First-principles data

HSE06 gives Zn2AlSbN4 [Pmn21] a theoretical bandgap of 2.3 eV.

HSE06 gives Po2TeO6 [P-3m1] a theoretical bandgap of 2.2 eV.

PBE0 predicts that KBr2Cl [P2/m] has a theoretical bandgap of 3.8 eV.

HSE06 gives NaSbTe2 [C2/c] a theoretical bandgap of 0.7 eV. In the lab, NaSbTe2 (alloy, Fm-3m) shows a band gap of 0.47 eV.